crystal & functional & volume [Å³/atom] & experimental value \\
\hline
tetragonal tungsten silicide & DFT (LDA) & 13.1 & volume = 13.48 Å³/atom (diffraction) \\